FePt (iron platinum) (space group P-6m2, hexagonal) / PBE / V/N 14.1 Å^3/atom; vs measured: FePt (P4/mmm): volume 13.70 Å³/atom (diffraction)
rutile titanium dioxide, +2% uniaxial strain along [100] / GFN1-xTB (tight binding) / V/N 9.3 Å^3/atom; vs measured: unstrained TiO2 (P42/mnm): volume 10.39 Å³/atom (diffraction)
MoAl2 (space group I4_1/amd, tetragonal), at 4 GPa / RPBE / density of states within about 0.4 eV of the Fermi energy 0.762 states/eV per atom
beta-quartz silica, +0.8% biaxial strain in the (0001) plane / non-SCC DFTB (tight binding) / lowest q = 0 optical phonon frequency ν_opt (minus sign if imaginary) -36.88 cm⁻¹
cubic perovskite PTO, started as Pmmm / HSE06 / calculated minimum vertical band gap 2.692 eV
HfSi5C6 (space group P3m1, trigonal) / PBEsol / electron effective mass 0.93 m_0
SnPbZrTiO6 (space group Imm2, orthorhombic), -1.2% biaxial strain in the (001) plane / r2SCAN / V/N 13.7 Å^3/atom
Mg2CuZnO4 (space group P4/mmm, tetragonal) / MACE-MPA-0 (machine-learned potential) / elastic modulus C44 93.85 GPa / VRH Poisson's ratio 0.296 / polycrystalline longitudinal sound velocity 7.258 km s⁻¹ / shear sound speed (polycrystalline) 3.908 km s⁻¹ / Debye temperature from elastic constants 607.5 K
Ca2Y2CSb2 (space group P-6m2) / PBEsol / ρ 4.323 g/cc / avg. NN distance r_NN 2.738 Å / lattice parameter a 4.326 Å / cell parameter along the c axis 12.17 Å / ⟨d⟩ from the Sb site to its 6 NNs 3.078 Å
Hf4S5TeSe2 (space group Cm, monoclinic) / PBEsol / V/N 23.7 Å^3/atom
W4SSe7 (space group Pm, monoclinic), +2.4% shear strain between [010] and [001] / PBE+D3(BJ) (remark: doubtful) / electron effective mass 0.46 m_0
LaAu (space group Cmcm) / PBEsol / lattice parameter a 3.941 Å / unit-cell parameter b 11.36 Å / cell parameter along the c axis 4.749 Å / ρ 10.50 g/cc / avg. NN distance r_NN 3.104 Å; vs measured: a = 3.95, b = 11.2, c = 4.78 Å (on the paper's own axes)
rutile rhodium dioxide, +0.75% uniaxial strain along [110] / PBEsol / density of states within about 0.2 eV of the Fermi energy 0.600 states/eV per atom / strain energy per atom 0.663 meV atom⁻¹ / applied uniaxial stress (σ > 0 for tension) 3.083 GPa
Ca2TiPbO6 (space group P4/mmm, tetragonal) / PBEsol / E_form -2.33 eV/atom
HfZrS3Se (space group P3m1), +2% uniaxial strain along [0001], other dimensions held / PBE+D3(BJ) / lowest q = 0 optical phonon frequency ν_opt (minus sign if imaginary) 23.99 cm⁻¹
CuPt-ordered InAlP2 (space group R3m) / PET-OMat-S (machine-learned potential) / E_form -0.40 eV/atom
Ga4PAs2Sb (space group Amm2) / PET-OMat-S (machine-learned potential) / G_VRH 36.09 GPa / Young's modulus E in the Hill approximation 89.35 GPa / VRH Poisson's ratio 0.238 / Vickers hardness H_V from an empirical formula 5.449 GPa / polycrystalline longitudinal sound velocity 4.624 km s⁻¹ / shear sound speed (polycrystalline) 2.712 km s⁻¹
Al2AsSb (space group P-4m2) / PBEsol / lowest q = 0 optical phonon frequency ν_opt (minus sign if imaginary) 74.21 cm⁻¹
hexagonal sodium antimonide / PBE0@PBE / calculated minimum vertical band gap 1.607 eV; vs measured: band gap 1.1 eV (α)
Ta3Mo2CrN6 (space group P3m1), +1% biaxial strain in the (0001) plane / PBE / density of states within about 0.4 eV of the Fermi energy 0.452 states/eV per atom
Ga5P4Sb (space group I-4, tetragonal) / MACE-MPA-0 (machine-learned potential) / bulk modulus K 74 GPa
CoCu (space group P-6m2, hexagonal) / SevenNet-l3i5 (machine-learned potential) (remark: without LO-TO splitting) / highest Γ-point phonon frequency 294 cm⁻¹
polarite (BiPd), +0.5% uniaxial strain along [100] / SevenNet-0 (machine-learned potential) / V/N 22.0 Å^3/atom; vs measured: unstrained BiPd (Cmc21): volume 20.90 Å³/atom (diffraction)
hcp yttrium / PBEsol / density of states within about 0.2 eV of the Fermi energy 1.875 states/eV per atom / average v_F 3.008 10⁵ m/s / direction-averaged Drude plasma frequency 4.184 eV / in-plane Drude plasma frequency 3.523 eV / ħω_p,c 5.264 eV / directionally averaged resistivity–mean free path product 9.797 10⁻¹⁶ Ω m²